GGA-PBEsol predicts that hexagonal Li3As in P63/mmc, hexagonal has a compression modulus of 36 GPa. RPBE gives the (101) surface of BaInBi in Pnma (remark: relaxed again to a b axis 9% longer than its try's) a ΔE_H (RPBE) of -0.11 eV, an E_ads of OH (RPBE) of -1.28 eV and a H adsorption energy minus OH adsorption energy (RPBE) of 1.18 eV. r2SCAN+rVV10 gives chalcopyrite BeSiP2 a V/N of 16.6 Å³ per atom. RPBE gives monoclinic Mn6N(131) in C2/m, monoclinic (remark: relaxed again to a b axis 10% shorter than its try's) a ΔE_H (RPBE) of -0.54 eV. HSE06, of the electrons alone, at long wavelengths gives orthorhombic TiLa2O5 in Pnma, orthorhombic an optical birefringence of 0.032 and an index of refraction (n) of 1.984. r²SCAN predicts that a neutral In vacancy (VIn) in tetragonal InScS3 in I41/amd, tetragonal has a net magnetic moment of the vacancy supercell relative to the pristine supercell of 0.00 μB. r²SCAN gives monoclinic ZrAg2Te3 in C2/m, monoclinic a net magnetization of 0.00 μB/atom. r²SCAN predicts that a neutral S vacancy (VS) in olivine-type Ca2GeS4 (S-rich chemical potentials) has a formation energy of 2.30 eV. r²SCAN predicts that trigonal Mg4Bi2O9(10-13) in P-3c1, trigonal has an E_surf of 1.40 J m⁻². r²SCAN predicts that monoclinic WCsCl6 in C2/c, monoclinic has a theoretical energy gap of 0.35 eV. r2SCANh gives triclinic Cd8Be8Ge16AsP31 in P1, triclinic a theoretical Eg (with SOC) of 1.71 eV, a density of 4.14 g/cm3 and an energy above the lowest-energy combination of other phases of 47 meV atom⁻¹. r²SCAN gives orthorhombic AlPtCa(101) in Pnma, orthorhombic a work function of 2.83 eV. r²SCAN gives Al2BiSb in I-42d a net magnetization of 0.00 μB/atom. G0W0 from r2SCAN predicts that scheelite ThGeO4 has a theoretical Eg^QP (G₀W₀) of 7.14 eV. HSE06 with spin-orbit coupling predicts that tetragonal Pt2BiO4 in I41/a, tetragonal has a HSE06 energy gap without minus with spin-orbit interaction of 0.00 eV. HSE06 with 10% exact exchange predicts that Sr2IrO4 in I41/acd (share: 10) has a band gap calculated using HSE06 with 10% Hartree–Fock exchange of 0.00 eV. Measurements on it find a band gap of 0.41 eV (K2NiF4-type layered perovskite, single crystal, 10 K, reflectance spectroscopy with Kramers-Kronig analysis).